DFT results

- Ti3WO8 (space group Immm, No. 71): SevenNet-l3i5 (machine-learned potential) V/N 11.1 Å^3/atom
- Ca4TiN4 (space group P-1, No. 2): r²SCAN V/N 15.7 Å^3/atom; vs experiment: volume = 15.77 Å³/atom (diffraction)
- Al3PAs2 (space group I-4m2, No. 119): SG4 V/N 21.9 Å^3/atom
- Zn3Al (space group Pm-3m, No. 221): PET-OMat-S (machine-learned potential) V/N 15.4 Å^3/atom
- Ga2AlAs3 (space group I-4m2, No. 119): N12 V/N 22.4 Å^3/atom
- BaGa (space group R-3m): r²SCAN V/N 39.4 Å^3/atom
- ordered HgSn0.5Ge0.5P2 (space group I-4, No. 82): PET-OMat-S (machine-learned potential) V/N 24.8 Å^3/atom
- WRh2 (space group Cmcm): HSE06 V/N 14.1 Å^3/atom
- SrHfPt2 (space group Cmmm, No. 65): r²SCAN V/N 21.4 Å^3/atom
- Zr2SiAsTe2 (space group P-4m2), +0.75% biaxial strain in the (001) plane: BEEF-vdW V/N 24.4 Å^3/atom
- ordered Sn0.5Ge0.5 (space group P3m1, No. 156): vdW-DF3-opt1 V/N 29.0 Å^3/atom
- Ru3Al5 (space group P-6m2, No. 187): r²SCAN V/N 14.5 Å^3/atom
- Cs2PtI2Br2 (space group Pmm2, No. 25): LAK V/N 46.6 Å^3/atom
- AuCdAlS3 (space group Cm): r2SCAN+SOC V/N 22.4 Å^3/atom
- Sn5Si2C (space group P3m1), at 8 GPa: GFN1-xTB (tight binding) V/N 22.3 Å^3/atom
- Ti4GaSn (space group C2/m): HSE12s V/N 17.0 Å^3/atom